Calculations on Ag2As2S3Se3 in Cm with PBE yield a V/N of 24 A^3/atom.
With PBEsol, we obtain for rock-salt YN a V/N of 14 A^3/atom. When it is measured, the volume is 14.65 Å³/atom (diffraction).
Calculations on zinc-blende GaP with PBEsol yield a V/N of 20 A^3/atom. As measured, it has a volume of 20.24 Å³/atom (diffraction).
Calculations on ordered YAl0.5Ga0.5O3 in R-3 with PBEsol yield a V/N of 10 A^3/atom.
With LDA, we obtain for CeRhAs in Pnma a V/N of 19 A^3/atom. In the lab, it shows a volume of 19.92 Å³/atom (diffraction).
With LDA, we obtain for ordered Zn0.25Cd0.75Te in P-43m a V/N of 31 A^3/atom.
With rev-vdW-DF2, we obtain for rock-salt InN a V/N of 13 A^3/atom. Experimentally, InN (P63mc) has a volume of 15.39 Å³/atom (diffraction).
Calculations on C in Fmmm with r2SCAN+rVV10 yield a V/N of 9 A^3/atom. Experimentally, it has a volume of 8.74 Å³/atom (diffraction).
With PW91, we obtain for rhombohedral GaF3 a V/N of 12 A^3/atom. In the lab, it shows a volume of 11.77 Å³/atom (293 K, diffraction).
Calculations on ordered Si0.25Ge0.75 in P-4m2 with PBEsol yield a V/N of 22 A^3/atom.
With LDA, we obtain for α-Sn a V/N of 34 A^3/atom. In experiments on it, the volume is 34.19 Å³/atom (diffraction).
With MACE-MPA-0 (machine-learned potential), we obtain for ordered GaIn0.5Al0.5O3 in Cm a V/N of 12 A^3/atom.
Calculations on the lithium iron phosphide LiFeP in P4/nmm with PET-OMat-S (machine-learned potential) yield a V/N of 13 A^3/atom.
With PBE, we obtain for MoRu in P-6m2 a V/N of 15 A^3/atom.
Calculations on ordered Sn0.25Si0.5Ge0.25 in R3m with PET-OMat-S (machine-learned potential) yield a V/N of 25 A^3/atom.
With r2SCAN+D3(BJ)-ATM, we obtain for ordered Mg0.5Zn0.5S0.5Se0.5 in P3m1 a V/N of 23 A^3/atom.